Calculated properties

- HfTiMnNi (P4mm): hybrid DFT (HSE06) volume 14 Å³ per atom
- LiGaH (R-3m): WC volume 14 Å³ per atom
- PbSn5Te6 (C2/m): HSEsol volume 31 Å³ per atom
- ScHf2Cu3 (P4/mmm): TM (remark: doubtful: the cell isn't fully relaxed) volume 16 Å³ per atom
- LaNi2B2C (I4/mmm): MACE-MPA-0 (machine-learned potential) volume 12 Å³ per atom
- BaPdCuGa (R3m): r2SCAN+SOC volume 23 Å³ per atom
- FeS (P6_3/mmc): PET-OMat-S (machine-learned potential) volume 12 Å³ per atom [observed: FeS (P-62c): volume = 15.10 Å³/atom (diffraction)]
- Pt8Pd2ZnHg (I4/mmm): DFT-PBEsol volume 15 Å³ per atom
- MoPt3 (P4/mmm): DFT (LDA) volume 15 Å³ per atom
- InGeCrF6 (P3): DFT (LDA) volume 15 Å³ per atom
- ZrAl3 (Pm-3m), at p = 12 GPa: DFT (r2SCAN) volume 16 Å³ per atom [observed: ZrAl3 (I4/mmm) at ambient pressure: volume = 17.26 Å³/atom (diffraction)]
- Mg2Zn4Se3S2Te (P1): DFT (LDA) volume 22 Å³ per atom